crystal & space group & functional & result & lab value \\
\hline
thallium scandium fluoride (Tl$_{3}$ScF$_{6}$) & R$\bar{3}$c & DFT (r2SCAN) & enthalpy of formation -2.8 eV atom⁻¹ & - \\
thallium manganese fluoride (TlMnF$_{3}$) & Pm$\bar{3}$m & hybrid DFT (HSE06) & mean atomic volume 16 A^3/atom & - \\
Rb2K7Cl11 & P2/m & r2SCAN+rVV10 & density ρ 2.10 g/cm^3; cohesive energy E$_{c}$ 3.17 eV atom⁻¹ & - \\
lutetium fluoride (LuF$_{3}$) & R$\bar{3}$ & r2SCAN+D4 & density ρ 5.54 g/cm^3; energy above the convex hull of competing phases 241 meV/atom & LuF3 (Pnma): density = 8.3 g/cm³ \\
sodium nitride (NaN$_{5}$) & Pmn2$_{1}$ & hybrid DFT (HSE06) & mean atomic volume 15 A^3/atom & - \\
H10BPO9 & P1 & r2SCAN+rVV10 & computed minimum direct band gap 6.38 eV & - \\
sodium vanadium hydride (NaVH$_{4}$) & P4/mmm & DFT (r2SCAN) & density ρ 2.59 g/cm^3; energy above the convex hull of competing phases 31 meV/atom; cohesive energy E$_{c}$ 2.72 eV atom⁻¹; density of states at the Fermi energy 0.05 per eV per atom & - \\
PbAl2O4 & Cm & DFT (PBE) & computed minimum direct band gap 3.82 eV & - \\
SrFeO(BO3) & P-6 & r2SCAN+U & magnetic moment 0.0 μB/atom & - \\
lithium scandium indium bromide (Li$_{2}$ScInBr$_{6}$) & P$\bar{3}$ & r2SCAN+rVV10 & magnetic moment 0.0 μB/atom & - \\
RbOsV2O8 & C2/m & DFT (r2SCAN) & enthalpy of formation -2.1 eV atom⁻¹ & - \\
calcium iron oxide (Ca$_{4}$Fe$_{2}$O$_{7}$) & C2/m & r2SCAN+U & largest site-resolved magnetic moment 3.67 μB; magnetisation μ$_{0M}$ 0.00 T; energy change from FM to the most stable non-FM ordering -276.7 meV per magnetic atom & - \\
intermetallic CaIr$_{4}$Be$_{2}$Zn$_{2}$ & I4/mmm & DFT (r2SCAN) & compression modulus 151 GPa & - \\
tungsten beryllium boride (WBeB) & P4/nmm & DFT (PBE) & enthalpy of formation -0.3 eV atom⁻¹ & - \\
lithium iron sulfide (LiFe$_{5}$S$_{8}$) & R$\bar{3}$m & DFT (r2SCAN) & magnetic moment 0.3 μB/atom & - \\
antifluorite Rb$_{2}$S & - & r2SCAN+rVV10 & mean atomic volume 38 A^3/atom & volume = 37.31 Å³/atom (diffraction) \\